First-principles data

LaCo2SiGe in I4mm was studied in r2SCAN, where its lattice parameter a equals 3.980 angstrom, its c lattice constant equals 10.42 angstrom, its calculated density equals 7.192 g/cm3 and its nearest-neighbor distance averaged over all atoms equals 2.456 angstrom.
Within r2SCAN+D3(BJ), Te2Se in R3m (at 1.5 GPa) is found to have a lattice parameter a of 4.021 angstrom, a c lattice constant of 18.89 angstrom, a calculated density of 6.295 g/cm3, a nearest-neighbor distance averaged over all atoms of 2.882 angstrom, a d_min(Te–first shell) of 2.830 angstrom and a distance from Te to its farthest first-shell neighbor of 2.986 angstrom.
CdSiF6 in Fm-3m (under an applied pressure of 16 GPa) was studied in r2SCAN, where its lattice parameter a equals 7.472 angstrom, its calculated density equals 4.051 g/cm3, its nearest-neighbor distance averaged over all atoms equals 1.703 angstrom and its average distance from the Si site to its 6 nearest neighbors equals 1.648 angstrom.
Al5AsSb4 in I-4 was studied in r2SCAN, where its lattice parameter a equals 9.610 angstrom, its c lattice constant equals 6.081 angstrom, its calculated density equals 4.121 g/cm3, its nearest-neighbor distance averaged over all atoms equals 2.576 angstrom, its d_min(Sb–first shell) equals 2.664 angstrom and its distance from Sb to its farthest first-shell neighbor equals 2.678 angstrom.
Within r2SCAN, BaRuIn3 in Pm-3m is found to have a lattice parameter a of 5.185 angstrom, a calculated density of 6.942 g/cm3 and a nearest-neighbor distance averaged over all atoms of 2.807 angstrom.
Within r2SCAN, Y3GaN in Pm-3m is found to have a lattice parameter a of 4.736 angstrom, a calculated density of 5.477 g/cm3, a nearest-neighbor distance averaged over all atoms of 2.564 angstrom, a d_min(Ga–first shell) of 3.349 angstrom and a distance from Ga to its farthest first-shell neighbor of 3.349 angstrom.
Within r2SCAN, orthorhombic Ba2In2O5 (biaxially strained by +1% in the (001) plane) is found to have a lattice parameter a of 16.87 angstrom, a cell parameter along the b axis of 6.197 angstrom, a c lattice constant of 5.934 angstrom, a calculated density of 6.254 g/cm3, a nearest-neighbor distance averaged over all atoms of 2.223 angstrom and a d_min(In–first shell) of 2.053 angstrom. Measurements on Ba2In2O5 (Ima2) find a = 16.754, b = 6.105, c = 5.973 Å (diffraction, on the paper's own axes).
Within r2SCAN, In5P4Sb in I-4m2 (biaxially strained by -2% in the (001) plane) is found to have a lattice parameter a of 4.186 angstrom, a c lattice constant of 30.77 angstrom, a calculated density of 5.050 g/cm3, a nearest-neighbor distance averaged over all atoms of 2.580 angstrom, a d_min(Sb–first shell) of 2.756 angstrom and a distance from Sb to its farthest first-shell neighbor of 2.756 angstrom.